compound, symmetry, theory, result, lab value
orthorhombic MgP₂, No. 33, r²SCAN+rVV10, net spin moment 0.00 μ_B/atom, -
ilmenite-type silver metaantimonate, -, HSE06+D3, calculated lowest direct bandgap 1.97 eV; calculated E_g^SOC 1.89 eV; D_calc 6.84 g/cm3; ΔE vs. competing phases 19 meV atom⁻¹, "band gap 2.5 eV (ilmenite, ceramic, 300 K, spectroscopic ellipsometry); AgSbO3 (Fd-3m): band gap 2.3 eV (powder, spectroscopic ellipsometry)"